TlBiTe2 (space group R-3m)
functional: PBEsol
remark: without LO-TO splitting
highest-frequency Γ mode without LO–TO splitting: 108 cm-1

lanthanum scandate (space group P3m1)
functional: MACE-MPA-0 (machine-learned potential)
volume per atom: 14.3 Å³/atom
experiment: LaScO3 (Pnma): volume = 13.31 Å³/atom (diffraction)

In4GaP5 (space group Imm2), -2.4% uniaxial strain along [001]
functional: MACE-MPA-0 (machine-learned potential)
volume per atom: 25.4 Å³/atom

CdGa<sub>2</sub>SnO<sub>6</sub> (space group P-3m1)
functional: r²SCAN+D3(BJ)
volume per atom: 12.1 Å³/atom

elpasolite CLLC
functional: SevenNet-0 (machine-learned potential)
heat of formation: -2.23 eV/atom

Sn<sub>2</sub>Ge<sub>5</sub>C (space group P3m1)
functional: r2SCAN
volume per atom: 22.5 Å³/atom

WMoC (space group I-4m2), +0.8% uniaxial strain along [110]
functional: PBEsol
mean ε<sub>trans</sub>: -0.226 %

ordered W<sub>0.75</sub>Mo<sub>0.25</sub>Se<sub>1.5</sub>Te<sub>0.5</sub> (space group Pm), -2.4% biaxial strain in the (001) plane, other dimensions held
functional: PBE+D3(BJ)
average nearest-neighbor distance ⟨d<sub>NN</sub>⟩: 2.550 Å
d<sub>min</sub>(Se–first shell): 2.515 Å
maximum first-shell bond length around selenium: 2.531 Å

SnZnO<sub>2</sub> (space group R-3m), at 12 GPa
functional: r2SCAN
DOS within ~0.2 eV of E<sub>F</sub>: 0.122 states/eV per atom

K<sub>2</sub>ZrWO<sub>6</sub> (space group P4/mmm), -2.4% biaxial strain in the (100) plane
functional: PBEsol
volume per atom: 12.7 Å³/atom

hexagonal-diamond germanium, -2.25% uniaxial strain along [11-20], other dimensions held
functional: PBE
lowest q = 0 optical phonon frequency ν<sub>opt</sub> (minus sign if imaginary): 48.78 cm-1

ordered BaAl<sub>0.25</sub>Ga<sub>0.75</sub>SiH (space group P3m1)
functional: optB88-vdW
theoretical band-gap energy: 0.51 eV

AlP<sub>2</sub>N<sub>3</sub> (space group Fmm2)
functional: r²SCAN+rVV10
DOS within ~0.2 eV of E<sub>F</sub>: 0.142 states/eV per atom

BeZnO2 (space group P3m1), -0.75% biaxial strain in the (0001) plane
functional: PET-MAD-S 1.6 (machine-learned potential)
volume per atom: 9.1 Å³/atom

InVC<sub>2</sub> (space group P6<sub>3</sub>mc)
functional: PBEsol
unit cell dimension a: 3.417 Å
unit-cell parameter c: 10.79 Å
crystallographic density D<sub>x</sub>: 5.776 g/cm3
average nearest-neighbor distance ⟨d<sub>NN</sub>⟩: 1.945 Å

Ge3Si3N8 (space group Cc)
functional: PET-MAD-S 1.6 (machine-learned potential)
heat of formation: -0.73 eV/atom